When v_S× in orthorhombic AlPS₂Se₂ (P222, #16) (24-atom supercell) is calculated with DD-r²SCANH, the calculated maximum bandgap in the neighbourhood of the Fermi energy is 3.346 eV and the calculated highest occupied to lowest unoccupied eigenvalue gap is 3.346 eV.
We ran MACE-MPA-0 (machine-learned potential) on v_Ti× in rhombohedral intermetallic Ti₃Pd₄ (R-3, #148) (in the palladium-rich limit, using a cell of 28 atoms) and found that its ΔE_f is 0.19 eV.
When Pb_In in hexagonal niobium indium gallium boride (Nb₄InGaB₂) (P-6m2, #187) (1 of 4 replaced) is calculated with PET-OMat-S (machine-learned potential), the substitution energy E_sub is 0.26 eV.
We ran HSE06 on Be_Zn× (site 2 of 3) in rhombohedral beryllium zinc selenide (Be₂Zn₃Se₅) (R3m, #160) (40-atom supercell) and found that its average outward breathing displacement of the defect's nearest neighbours is -0.165 Å and its maximum host-atom displacement is 0.209 Å.
We ran MACE-MPA-0 (machine-learned potential) on tetragonal nickel bismuth oxide (NiBiO₄) (I4₁md, #109) and found that its bulk modulus K is 102 GPa.
When the (100) facet of orthorhombic hafnium niobium iridium oxide (HfNb₂IrO₈) (Cmmm, #65) (10.2 Å thick film) is calculated with HSEsol, the work function φ is 5.92 eV.
When Zr4N5 (C2/m) is calculated with TASK, the DOS within ~0.4 eV of E_F is 0.196 states/eV per atom.
We ran r2SCAN on a (110) film of LaCN2F (about 13 Å thick (on the ordered crystal's own axes), with H for the outermost F) and found that its calculated lowest direct band-gap energy E_dir is 3.247 eV.
We ran LDA on rhombohedral bismuth molybdenum oxide (Bi₆MoO₁₂) (R-3, #148) (remark: doubtful: it includes the strain energy of another functional's geometry) and found that its ΔE_f is -1.64 eV/atom.
We ran r2SCAN on the (001) surface of YRu4Sn6 (I-42m) (4.9 Å film) and found that its γ_surf is 1.49 J/m².
We ran PBEsol on Co5Cu2 (R-3m) and found that its C13 is 113.0 GPa, its C33 is 391.3 GPa, its C44 is 81.24 GPa, its largest atomic spin magnetic moment is 1.642 μ_B, its Hill-averaged Poisson ratio is 0.304 and its longitudinal sound speed in the polycrystalline material is 6.058 km/s.
When Rb_Cs in tetragonal CsKCl₂F₂ (I4mm, #107) (1 of 5 replaced) is calculated with DD-RSH-CAM, the calculated maximum bandgap in the neighbourhood of the Fermi energy is 7.615 eV and the calculated highest occupied to lowest unoccupied eigenvalue gap is 7.615 eV.
When hexagonal lithium niobium vanadium selenide (Li₂NbVSe₄) (P-6m2, #187) is calculated with PBEsol, the ΔE_f is -1.06 eV/atom.
We ran r2SCAN on Al_Sb× (site 3 of 8) in rhombohedral gallium aluminum antimonide (Ga₇AlSb₈) (R3m, #160) (48-atom supercell) and found that its average outward breathing displacement of the defect's nearest neighbours is -0.106 Å and its maximum host-atom displacement is 0.129 Å.
Experimentally, Mn3WO6 (R3) has an ordered moment of 4.2 μB (Ni3TeO6-type, for Mn, 5 K, neutron powder diffraction). When Mn3WO6 (R3) is calculated with HISS, the calculated maximum bandgap in the neighbourhood of the Fermi energy is 3.553 eV, the calculated highest occupied to lowest unoccupied eigenvalue gap is 3.553 eV and the largest atomic spin magnetic moment is 4.389 μ_B.
When monoclinic In₂Sb₄TeSe₇ (Pm, #6) is calculated with rev-vdW-DF2, the V/N is 27.1 A^3/atom.
We ran N12 on Mg_La in monoclinic lanthanum nickel oxide (LaNi₂O₄) (C2/c, #15) (1 of 4 replaced) and found that its net spin magnetisation per cell is 5.001 μ_B and its largest atomic spin magnetic moment is 0.481 μ_B.
We ran r2SCAN on a neutral Mg vacancy in MgLaAu4Zn2 (R-3m) (32-atom cell, from the pure elements) (remark: doubtful) and found that its ΔE_f is 1.31 eV.
When tetragonal Y₂Sc₂Cu₄O₄Te₃Se (I4mm, #107) is calculated with MS0 (remark: doubtful: it includes the strain energy of another functional's geometry), the alloy formation enthalpy from the P4mm parent compounds YScCu₂O₂Se₂ and YScCu₂O₂Te₂ is 8.793 meV/atom.
When the triclinic Pb₂CdS₂Se(010) surface (P1, #1) (8.4 Å thick film) is calculated with r2SCAN, the ionization potential is 5.09 eV.
When the (010) surface of TiV2C2 (Immm) (8.0 Å film) is calculated with optB86b-vdW (remark: doubtful: it includes the strain energy of another functional's geometry), the γ_surf is 2.53 J/m².
When monoclinic InAl₃P₃As (Pm, #6) is calculated with HSE12, the orientationally averaged effective hole mass (harmonic average) is 0.394 m_e.
When Bi substituting for S (site 6 of 6) in TiSnS3Se (P3m1) (16.7% Bi) is calculated with r2SCAN, the calculated highest occupied to lowest unoccupied eigenvalue gap is 0.000 eV.
We ran HSE03+SOC on orthorhombic Ag₃SeF₂ (Immm, #71) and found that its calculated band gap is 0.00 eV.
When the hexagonal intermetallic TaRu₃(0001) surface (P6₃/mmc, #194) (6.5 Å thick film) is calculated with HSE06, the DOS within ~0.2 eV of E_F is 0.737 states/eV per atom.
When a neutral Ca vacancy (20-fold site) in Ca3Pt6PdB2 (C2/m) (36-atom cell, from the pure elements) is calculated with PET-MAD-S 1.6 (machine-learned potential), the ΔE_f is 2.91 eV.
When Sb_Cr (next to 5 Cr and 7 Ga) in monoclinic intermetallic Cr₃Ga₄ (C2/m, #12) (1 of 18 replaced) is calculated with r2SCAN (remark: doubtful: the cells may be in different spin or electronic states, so their differences needn't come from the stated change), the cell length a is 10.77 Å, the cell length b is 8.156 Å, the c-axis lattice parameter is 8.203 Å, the ⟨d_NN⟩ (dopant site, 12-fold coordination) is 2.972 Å and the ΔV_atom/V_atom is 18.21 %.
We ran PBEsol on Pt_As in enargite Cu₃AsS₄ (1 of 4 replaced) and found that its DOS within ~0.4 eV of E_F is 0.339 states/eV per atom.
When monoclinic Zr₅SeS₃ (Cm, #8) is calculated with r2SCAN, the V/N is 20.9 A^3/atom.
We ran WC on the tetragonal intermetallic ZrIn₂Ga(100) surface (I4/mmm, #139) (8.2 Å thick film) (remark: doubtful: it includes the strain energy of another functional's geometry) and found that its γ_surf is 1.42 J/m².
We ran PBEsol on tetragonal CoSiGe (P4/nmm, #129) and found that its calculated band gap is 0.00 eV.
We ran r2SCAN on Cd_Ag in delafossite silver aluminum oxide (R-3m, #166) (1 of 7 replaced) and found that its substitution energy E_sub is 0.34 eV.